First-principles data

α-cristobalite SiO2 in P41212, -1.5% uniaxial strain along [001], other dimensions held; HSE06@PBE; calculated band gap 7.33 eV [experiment: unstrained SiO2 (phase not stated): band gap 9.0 eV (300 K)]
Ga4P3As in Cm; HSE06@PBE; calculated band gap 1.95 eV [experiment: GaP0.75As0.25 (alloy, F-43m): band gap 2.12 eV (300 K, indirect, single-crystal epitaxial film, optical measurement)]
rhombohedral BaTiO3 in R3m; GW (G0W0@LDA); calculated band gap 3.98 eV [experiment: BaTiO3 (tetragonal, P4mm): band gap 3.2 eV]
GeSi5N8 in Pm; PBE0; calculated band gap 6.18 eV
monoclinic ordered GeSe₀.₅Te₀.₅ in Cm, #8, biaxially strained by +2% in the (010) plane; PBE0@PBE; calculated band gap 1.24 eV
SnTiS2Se2 in P3m1, +1% biaxial strain in the (0001) plane, other dimensions held; B3LYP (remark: doubtful: the step to a band edge, which was taken from another method's bands, may not hold here); calculated band gap 1.37 eV
rhombohedral Ga₂InAl₂N₅ in R3m, #160, biaxially strained by +2% in the (0001) plane, cell otherwise fixed; LDA; calculated band gap 1.43 eV
tetragonal TiNi₂AuZn₂ in P4mm, #99, biaxially strained by -0.8% in the (100) plane; optB86b-vdW; calculated band gap 0.00 eV
orthorhombic ordered AlP₀.₇₅As₀.₂₅ in Amm2, #38, biaxially strained by -2.4% in the (001) plane; PW91; calculated band gap 1.15 eV
orthorhombic BaSnO₃ in Imma, #74, [001] axis strained by +1.6%, remaining dimensions unchanged; HSE06@PBE; calculated band gap 2.27 eV [experiment: unstrained BaSnO3 (perovskite, Pm-3m): band gap 3.1 eV]
tetragonal InGaY₂N₄ in I-4, #82, external pressure of 10 GPa; PBEsol; calculated band gap 1.86 eV
tetragonal Cd₂ZnSe₃ in I4/mmm, #139, same cell size and shape as Eu₂ZnSe₃; PBE; calculated band gap 0.00 eV [experiment: unstrained Cd2ZnSe3 (alloy, P63mc): band gap 1.99 eV (295 K, photoluminescence)]
Co6FeNi7 in P4/mmm; PBEsol; calculated band gap 0.00 eV
monoclinic ordered W₀.₅Mo₀.₅Si₂ in P2, #3, biaxially strained by +3% in the (001) plane, cell otherwise fixed; HSE06; calculated band gap 0.41 eV
zinc-blende InP in F-43m, +2.4% shear strain between [110] and [001]; GW (G0W0@PBE); calculated band gap 0.94 eV [experiment: unstrained InP (zinc blende, F-43m): band gap 1.34 eV (300 K)]
tetragonal WGe₂ in I4/mmm, #139; LDA; calculated band gap 0.00 eV
tetragonal HfZr₂NbO₈ in P-42m, #111, external pressure of 7.5 GPa; PBEsol; calculated band gap 0.00 eV
cubic Ba₂TiSnO₆ in Fm-3m, #225, external pressure of 2 GPa; PBEsol; calculated band gap 3.10 eV
monoclinic ordered Ge₀.₁₈₇₅Si₀.₈₁₂₅ in Pm, #6, biaxially strained by +0.75% in the (001) plane; PBE0@PBE; calculated band gap 1.75 eV
orthorhombic ZrMoSi₂ in Pmm2, #25; SCAN; calculated band gap 0.00 eV
hexagonal ZnS, ε_[11-20] = +1.6%, uniaxial; HSE06@PBE; calculated band gap 3.40 eV [experiment: unstrained ZnS (2H, P63mc): band gap 3.91 eV (2 K, gap at Gamma)]
ZrSe2 in P21/c; PBE0@PBE; calculated band gap 1.71 eV [experiment: ZrSe2 (P-3m1): band gap 1.18 eV]
trigonal CaMg₂PBi in P3m1, #156, biaxially strained by +1.2% in the (11-20) plane; GW (G0W0@LDA); calculated band gap 0.89 eV
orthorhombic Na₃LiZn₂S₄ in Imm2, #44, external pressure of 20 GPa; HSE06@PBE; calculated band gap 3.11 eV
Pb2HgSn2Te5 in P4mm, +2% biaxial strain in the (001) plane; LDA; calculated band gap 0.00 eV
1T-SnSe₂ in P-3m1, #164; revPBE+D3(BJ) (remark: doubtful: the gap is so narrow that the bands may be crossed or inverted); calculated band gap 0.12 eV [experiment: band gap 1.0 eV (CdI2 type (C6), indirect)]
monoclinic Ga₆Al₂NP₇ in Pm, #6, biaxially strained by -0.8% in the (100) plane; HSE06@PBE; calculated band gap 1.44 eV
trigonal ordered Ge₀.₅Si₀.₅C in P3m1, #156, P3m1 ordering, 12% unlike pairs; HSE06@PBE; calculated band gap 2.65 eV
3R-CuAlO₂; PBEsol0; calculated band gap 4.08 eV
rhombohedral MgZnSiGeO₆ in R3, #146, biaxially strained by -3% in the (0001) plane; HSE06; calculated band gap 5.72 eV
Ruddlesden-Popper Sr2HfO4 in I4/mmm; PBE; calculated band gap 3.69 eV
orthorhombic InAlAsSb in Pmm2, #25; PBE+D3(BJ); calculated band gap 0.26 eV